Calculated properties

HSE06 run on cubic Mg2Si (Fm-3m, no. 225) (remark: without LO-TO splitting) finished: top optical phonon = 282 cm⁻¹ [expt.: highest zone-centre phonon = 266.9 cm⁻¹ (300 K, infrared-active TO mode)]
HISS run on BaMgAg2Al (I-4m2) (remark: without LO-TO splitting) finished: top optical phonon = 213 cm⁻¹